Computed values

PBE predicts that InGa₂AlO₆ in R3 (remark: doubtful) has a directionally averaged hole effective mass (harmonic mean) of 1.516 mₑ.
PBEsol gives YScAlN₃ in C2/c a volume of 11 Å³/atom.
PBEsol gives 2H delafossite copper(I) aluminate a volume of 10 Å³/atom. Experiment gives it a volume of 9.99 Å³/atom (diffraction).
LAK gives Cr3Si-type Nb₃Pt a near-Fermi-level density of states (DOS, window half-width ≈ 0.2 eV) of 1.174 states/eV per atom.
rVV10 predicts that calcium boride in Pm3̄m ((110)-plane biaxial strain: +1.6%) has a volume of 10 Å³/atom. When unstrained CaB6 (Pm-3m) is measured, the volume is 10.17 Å³/atom (diffraction).
HSEsol gives GaAl₄PAs₄ in R3m ((0001)-plane biaxial strain: +1%) a theoretical lowest direct bandgap of 1.902 eV.
PBEsol gives Ge₅SnSiC₅ in Pm (under uniaxial strain of +1% in the [010] direction) a near-Fermi-level density of states (DOS, window half-width ≈ 0.4 eV) of 0.136 states/eV per atom, a ΔE vs. the undeformed cell of 1.016 meV/atom and a uniaxial normal stress (compression negative) of 2.419 GPa.
r²SCAN predicts that MgLa₂O₄ in I4/mmm has a volume of 14 Å³/atom.
PBEsol predicts that tripotassium arsenide in P6₃/mmc (constrained to the K₃P lattice) has a bulk modulus K of 18 GPa.
PBEsol predicts that CdZnSSe in P3m1 has a directionally averaged hole effective mass (harmonic mean) of 0.261 mₑ.
PBE predicts that wurtzite boron monophosphide has a directionally averaged hole effective mass (harmonic mean) of 0.363 mₑ.
PBE predicts that Fe₂CoNi in P4/mmm (remark: doubtful) has a c-axis length of 5.463 Å.
PBE+U gives NaCa3VO6 in R-3c a formation energy from the elements of -2.9 eV atom⁻¹.
PBEsol gives Sc₃C₂I in P3̄m1 an arithmetic mean of the Voigt and Reuss shear moduli of 70.37 GPa, a Hill-averaged Young's modulus of 171.8 GPa, an elastic modulus C11 of 235.9 GPa, an elastic modulus C12 of 64.25 GPa, an elastic modulus C13 of 41.39 GPa and an elastic modulus C33 of 172.2 GPa.
rev-vdW-DF2 predicts that TaMoSe₃Te in P3m1 (under uniaxial strain of -1% in the [11̄00] direction) has an a of 3.408 Å, a c-axis length of 13.25 Å, a density ρ of 7.942 g/cm3, a mean distance to the closest neighbouring atom of 2.600 Å, a shortest Se–neighbor distance in the first coordination shell of 2.558 Å and a d_max from Se to its first coordination shell of 2.582 Å.
SevenNet-0 (machine-learned potential) predicts that AgThCuS₃ in Cmcm (constrained to the KThCuS₃ lattice) (remark: without LO-TO splitting) has a highest-frequency Γ mode without LO–TO splitting of 292 cm⁻¹.
PET-OMat-S (machine-learned potential) gives Ge₃Hf₃N₈ in P6̄ ((0001)-plane biaxial strain: -2%) a ΔE vs. the undeformed cell of 9.004 meV/atom and a mean in-plane stress σ_∥ (positive = tensile) of -4.800 GPa.
PBE gives TaNbC2 in P-6m2 (+1.6% biaxial strain in the (0001) plane, other dimensions held) a mean distance to the closest neighbouring atom of 2.177 Å, a shortest C–neighbor distance in the first coordination shell of 2.177 Å and a d_max from C to its first coordination shell of 2.213 Å.
PBE+D3(BJ) predicts that Bi₂Sb₂Se₃Te₃ in R3m (remark: doubtful: the gap is so narrow that the bands may be inverted) has an electron effective mass of 0.12 mₑ.
PW91 predicts that Mn₂Al₂PbGe in P4mm has a net magnetic moment μ of 0.5 μB per atom.
PW91 gives Hf₂P in P6̄2m (ε_biax = +3% in the (0001) plane, all other strains zero) a near-Fermi-level density of states (DOS, window half-width ≈ 0.2 eV) of 0.858 states/eV per atom.
PBEsol gives HfMoSe5 in I4mm (at 1 GPa) a (V − V_0)/V_0 of -2.172 %.
r²SCAN gives zinc tin nitride in R3m ((0001)-plane biaxial strain: +2%) a theoretical energy gap of 0.0 eV.
PBE predicts that Sc₂AlGaO₆ in R3̄ (15 GPa) has a theoretical energy gap of 4.5 eV.
PBEsol gives B3AlN2P2 in P3m1 a lowest optical-branch frequency at the BZ center (negative for an imaginary mode) of 162.6 cm⁻¹.
WC gives Ni₂AlAs in Pmn2₁ ((001)-plane biaxial strain: +1.6%) a near-Fermi-level density of states (DOS, window half-width ≈ 0.2 eV) of 0.322 states/eV per atom.
optB88-vdW gives Hf3ZrO8 in Cmmm (at 15 GPa) a theoretical lowest direct bandgap of 3.688 eV.
MACE-MPA-0 (machine-learned potential) gives Al₃As₂Sb in I4̄m2 (under uniaxial strain of -1.5% in the [001] direction) a volume of 25 Å³/atom.
r²SCAN gives PdPtNi6 in Pmm2 (no spin) (remark: doubtful: it includes the strain energy of another functional's geometry) a total energy minus that of the run with ferromagnetic starting moments of 129.4 meV per Ni atom.
r2SCAN+D3(BJ)-ATM gives WMo₃S₈ in Cm a theoretical lowest direct bandgap of 1.638 eV.
PBEsol gives orthorhombic nickel monogermanide in Pnma (uniaxial [100] strain of +1.6%, laterally clamped) a near-Fermi-level density of states (DOS, window half-width ≈ 0.2 eV) of 0.278 states/eV per atom.
PBE+D3(BJ) gives BiSb3S6 in R3m (on the lattice of BiSb3Se6) a mean distance to the closest neighbouring atom of 2.760 Å and an average S-site bond length (first coordination sphere) of 2.830 Å.